Calculated properties

According to PBEsol ΔSCF, scaled to measurement, Ca$_{2}$MgO$_{3}$ (calcium magnesium oxide) (P$\bar{3}$m1) has an estimated energy of Ce³⁺'s lowest 4f-5d absorption of 2.49 eV.
According to r2SCAN+U ΔSCF, scaled to measurement, Sr5B4TeO14 (P4/mnc) has an estimated energy of Ce³⁺'s lowest 4f-5d absorption of 3.18 eV.
At the PBEsol ΔSCF, scaled to measurement level, BaSrSiS4 (Pnma) shows an estimated energy of Ce³⁺'s lowest 4f-5d absorption of 3.33 eV.
At the r2SCAN+U ΔSCF, scaled to measurement level, sodium yttrium oxide (R$\bar{3}$m) shows an estimated energy of Ce³⁺'s lowest 4f-5d absorption of 2.68 eV.